Calculated properties

Calculations on Hf₂Se₃Te₃V in P3m1 with rev-vdW-DF2 yield a formation enthalpy of -0.86 eV/atom.

Calculations on MnOY₃ in P4/mbm with PBEsol yield a formation enthalpy of -1.09 eV/atom.

With PBEsol, we obtain for FeCo4Ga3 in R-3m (-2% biaxial strain in the (0001) plane) a lattice parameter a of 3.913 Å, a lattice parameter c of 19.97 Å, a theoretical density of 9.419 g/cm³, an average nearest-neighbour interatomic distance of 2.404 Å, a smallest first-neighbour distance of iron of 2.400 Å and a d_max from Fe to its first coordination shell of 2.486 Å.

With PBEsol, we obtain for AgCoRh₆ in P4/mmm (remark: not the ground state) a B0 of 250 GPa.

With LDA, we obtain for Ge₃Y in Cmcm a DOS within ~0.2 eV of EF of 0.326 states/eV per atom.

With PBEsol, we obtain for Fe₈NiRu in P3m1 a DOS within ~0.2 eV of EF of 1.238 states/eV per atom, a spin polarisation near the Fermi level of -1.75 % and a highest spin moment of any atom of 0.869 Bohr magnetons.

Calculations on CoPd₂Zn in P4mm with AM05+SOC yield a DOS within ~0.2 eV of EF of 0.830 states/eV per atom, a highest spin moment of any atom of 1.589 Bohr magnetons and a largest magnitude of the atomic orbital moment μL of 0.089 Bohr magnetons.

With MACE-MPA-0 (machine-learned potential), we obtain for Zr7W6O30 in P3 (remark: without LO-TO splitting) a highest phonon wavenumber at q = 0 (without LO–TO splitting) of 884 cm⁻¹.

Calculations on AgGaTi in P6₃/mmc with r²SCAN yield a DOS within ~0.2 eV of EF of 0.850 states/eV per atom, a Hill shear modulus of 55.88 GPa, an E_VRH of 145.6 GPa, an elastic stiffness c11 of 226.1 GPa, an elastic stiffness c12 of 98.98 GPa and an elastic stiffness c13 of 75.17 GPa.

With HSEsol, we obtain for Cu2CdGeTe4 in I-4 (-4.5% biaxial strain in the (001) plane) a calculated bandgap energy of 0.29 eV.

With PBEsol+DMFT, we obtain for BiRhSe in P2₁3 (pressure: 3 GPa) a max. long-lived d moment (PM state) of 0.002 Bohr magnetons and a maximum instantaneous local moment of a d shell of 1.157 Bohr magnetons.

With OFR2, we obtain for InSSbSe₂ in P3m1 (uniaxial strain ε = +0.5% along [11-20]) a strong-absorption onset (α = 10 μm⁻¹) of 1.626 eV, an optical reflectivity at a wavelength of 589 nm of 45.69 %, a refractive index at 589 nm of 3.972, an extinction coefficient at 589 nm of 2.130, a refractive index at 193 nm of 1.299 and an extinction coefficient at 193 nm of 1.609.

Calculations on Cd₂Ni₃Pd₃ in Pmmm with r2SCAN+rVV10 yield a DOS within ~0.2 eV of EF of 0.749 states/eV per atom, a spin polarisation near the Fermi level of -57.94 % and a highest spin moment of any atom of 0.754 Bohr magnetons.

Calculations on Hg₂S₇Zn₅ in I-4m2 (-1% (001) biaxial strain) with PET-MAD-S 1.6+D3(BJ) (machine-learned potential) yield an energy relative to the unstrained structure of 0.961 meV atom⁻¹ and a mean in-plane stress (negative in compression) of -0.744 GPa.

Calculations on Rb3TcO4 in I-42m (+2% uniaxial strain along [100]) with HLE17 yield a calculated min. direct gap of 1.186 eV.

Calculations on O₂Sn in P2₁ with HSE06 yield a calculated min. direct gap of 3.690 eV. Experiment gives O2Sn (P42/mnm) a band gap of 3.6 eV (300 K, optical).

Calculations on Mo3Fe in Pm-3n (on the lattice of V3Fe) with PBEsol yield a Poisson's ratio (Hill) of 0.339, an aggregate compressional wave velocity VP of 7.858 km/s, a vt (polycrystal) of 3.883 km/s and a Debye temperature from elastic constants of 565.5 K.

Calculations on wurtzite TeZn (+3% (11-20) biaxial strain) with HSEsol yield a calculated bandgap energy of 1.63 eV. Experimentally, TeZn (P63mc) has a band gap of 2.3 eV (nanostructure, micro-photoluminescence of single nanowires at room temperature).

Calculations on Sb₈Sc₃Y₅ in R-3m with PBEsol yield a mean atomic volume of 27.1 Å^3/atom.

Calculations on MoIr2Co in Amm2 with r²SCAN yield a DOS within ~0.2 eV of EF of 0.532 states/eV per atom, a spin polarisation near the Fermi level of 20.44 %, a Hill shear modulus of 164.6 GPa, an E_VRH of 419.3 GPa, a highest spin moment of any atom of 1.569 Bohr magnetons and a Poisson's ratio (Hill) of 0.274.

Calculations on GaInP₂ in P3m1 (+3% (0001) biaxial strain) with r²SCAN yield a harmonic mean of the directional hole effective masses of 0.234 m0, an energy relative to the unstrained structure of 19.67 meV atom⁻¹ and a mean in-plane stress (negative in compression) of 4.458 GPa.

With PET-OMat-S (machine-learned potential), we obtain for Al₃Mo₄Nb in P4/mmm a lowest optical phonon frequency at Γ (imaginary shown as negative) of 63.54 cm⁻¹.

Calculations on AuIr₅ in P4/mmm with PBEsol yield a lowest optical phonon frequency at Γ (imaginary shown as negative) of 67.83 cm⁻¹.

With PET-MAD-S 1.6 (machine-learned potential), we obtain for B₄GaP₅ in R3m a formation enthalpy of -0.35 eV/atom.